First-principles data

orthorhombic TaNb5N6 (space group Pmm2, no. 25) (-2% uniaxial strain along [100]) was studied in GGA-PBE, where its mean atomic volume equals 10.8 Å³ per atom.
Within GGA-PBEsol, monoclinic W2Mo5 (space group C2/m, no. 12) (-0.5% uniaxial strain along [001]) is found to have a mean atomic volume of 15.4 Å³ per atom.
Experimentally, LaS (Fm-3m) has a volume of 24.24 Å³/atom (diffraction). Within GGA-PBE, rock-salt LaS (space group Fm-3m, no. 225) is found to have a mean atomic volume of 25.4 Å³ per atom.
trigonal ZrS2 (space group P-3m1, no. 164) was studied in vdW-DF-cx, where its mean atomic volume equals 21.8 Å³ per atom.
orthorhombic TiTaCoAl3 (space group Amm2, no. 38) (+0.75% biaxial strain in the (010) plane) was studied in vdW-DF-cx, where its mean atomic volume equals 14.9 Å³ per atom.
orthorhombic Pb2SbVO6 (space group Pmm2, no. 25) was studied in SevenNet-0 (machine-learned potential), where its mean atomic volume equals 13.5 Å³ per atom.
Within PET-OMAD-S (machine-learned potential), monoclinic ordered Ta0.5Nb0.5W (space group C2/m, no. 12) (C2/m order with 67% unlike pairs) is found to have a mean atomic volume of 16.6 Å³ per atom.
Within GGA-PBE, ZrMo3Si2Ge2 (space group Pmm2) (at 12 GPa) is found to have a mean atomic volume of 15.2 Å³ per atom.